Computed values

compound  symmetry  method  remark  mean atomic volume [A^3/atom]  lab value
SnSi3O8  P2  rigid-ion Morse (force field)  doubtful: it relaxed to a cell whose proportions differ from the given one's by over 8%  9.6  -
hexagonal palladium monotelluride  -  DFT (PBEsol)  -  21.0  volume 21.17 Å³/atom (diffraction)
WSSe  R3m  MACE-MPA-0+D3(BJ) (machine-learned potential)  -  19.4  -
Cs$_2$AgSbI$_6$ (cesium silver antimony iodide)  P4/mmm, #123  DFT (PBEsol)  -  41.9  -
AgCuF4  P21/c  PET-MAD-S 1.6+D3(BJ) (machine-learned potential)  -  12.5  -
ordered Ge$_{0.5}$Si$_{0.5}$O$_2$  P2$_1$/c, #14  DFT (PBEsol)  -  8.6  -
TiCoGe  P$\bar{6}$2m, #189  DFT-LDA  -  13.0  -
Zr$_2$CN  P4/mmm, #123  PET-MAD-S 1.6 (machine-learned potential)  -  12.6  -
Cu$_2$GaAlO$_4$  P$\bar{3}$m1, #164  DFT (PBE)  -  10.8  -
SnSi2O6  C2  r2SCAN+D3(BJ)-ATM  -  13.7  -
VSnS$_4$  C2/m, #12  rVV10  -  20.9  -
Pb$_2$HfTiO$_6$  P4/mmm, #123  SevenNet-l3i5 (machine-learned potential)  -  13.4  -
Pt$_3$SSe$_5$  Cm, #8  PBE+D3(BJ)  -  19.4  -
CaB$_6$ (calcium hexaboride)  Pm$\bar{3}$m, #221  DFT (PBEsol)  -  10.1  volume 10.17 Å³/atom (diffraction)
bcc iron  -  MEAM (force field)  -  11.7  volume 11.78 Å³/atom (diffraction)
tetragonal scheelite bismuth vanadate  I4$_1$/a, #88  DFT (PBE)  -  13.1  BiVO4 (Pbcn): volume 13.51 Å³/atom (diffraction)